When L12 Ni3Fe [Pm-3m, #221] ((001)-plane biaxial strain: -3%) is calculated with DFT (PBE), the cell volume per atom is 11 Å³ per atom. As measured, unstrained Ni3Fe (Pm-3m) has a volume of 11.14 Å³/atom (diffraction). When HfZrTi2N4 [Pmmm] (+0.8% biaxial strain in the (010) plane) is calculated with SevenNet-l3i5 (machine-learned potential), the cell volume per atom is 11 Å³ per atom. When Hf4CoIr3Sb4 [P-43m, #215] (under uniaxial strain of +3% in the [111] direction) is calculated with DFT (PBEsol), the cell volume per atom is 20 Å³ per atom. We ran PET-OMAD-S (machine-learned potential) on gallium mononitride (GaN) [P-6m2, #187] and found that its cell volume per atom is 10 Å³ per atom. As measured, GaN (P63mc) has a volume of 11.52 Å³/atom (diffraction). When LiSb2 [Cmcm, #63] is calculated with DFT (PBEsol), the cell volume per atom is 24 Å³ per atom. We ran DFT (PBEsol) on GaAl4BN6 [P3m1, #156] and found that its cell volume per atom is 10 Å³ per atom. When Ba2TiPbO6 [Amm2, #38] is calculated with DFT (PBEsol), the cell volume per atom is 14 Å³ per atom. We ran DFT (PBEsol) on ordered Ge0.75Si0.25 [Pmn21, #31] and found that its cell volume per atom is 22 Å³ per atom. We ran DFT (PBEsol) on L21 TmCu2In and found that its cell volume per atom is 17 Å³ per atom. Experiment gives it a volume of 17.25 Å³/atom (diffraction). When Sr2LuIn [Fm-3m, #225] is calculated with DFT (PBE), the cell volume per atom is 36 Å³ per atom. When ordered MoS0.5Se1.5 [P3m1, #156] is calculated with r2SCAN+D3(BJ), the cell volume per atom is 20 Å³ per atom. We ran DFT (PBE) on Li2HSeCl [Imma, #74] and found that its cell volume per atom is 21 Å³ per atom. We ran DFT (PBE) on ordered InCl0.5Br0.5 [P4/mmm, #123] and found that its cell volume per atom is 30 Å³ per atom. When Si3C [P-4m2] (+1.2% biaxial strain in the (001) plane) is calculated with Tersoff (force field), the cell volume per atom is 15 Å³ per atom. When ordered Si0.5Ge0.5 [P63/mmc, #194] is calculated with SevenNet-l3i5 (machine-learned potential), the cell volume per atom is 18 Å³ per atom. We ran MACE-MPA-0 (machine-learned potential) on CoAgAl2 [P4/mmm] (+1% uniaxial strain along [001]) and found that its cell volume per atom is 14 Å³ per atom. We ran DFT (PBEsol) on Cd4HgSe5 [P3m1] (+1.2% biaxial strain in the (0001) plane) and found that its cell volume per atom is 29 Å³ per atom. When La2CoAlO6 [P4/mmm, #123] ((100)-plane biaxial strain: +2%) is calculated with MACE-MPA-0 (machine-learned potential), the cell volume per atom is 12 Å³ per atom. We ran r2SCAN meta-GGA on MgGe3O7 [C2, #5] and found that its cell volume per atom is 11 Å³ per atom. When iron dioxide (FeO2) [Fd-3m, #227] is calculated with PET-OMat-S (machine-learned potential), the cell volume per atom is 13 Å³ per atom. Experiment gives FeO2 (P1) a volume of 14.21 Å³/atom (diffraction). When ordered W0.5Mo0.5N [P-3m1, #164] is calculated with DFT (PBEsol), the cell volume per atom is 10 Å³ per atom. When ordered ZnS0.25Se0.5Te0.25 [Cm, #8] is calculated with BLYP, the cell volume per atom is 26 Å³ per atom. We ran MEAM (force field) on Mn2FeCo [P4/mmm, #123] and found that its cell volume per atom is 12 Å³ per atom. When wolfram (W) ((110)-plane biaxial strain: -1.5%) is calculated with GFN1-xTB (tight binding), the cell volume per atom is 17 Å³ per atom. In experiments on unstrained W (Im-3m), the volume is 15.85 Å³/atom (diffraction).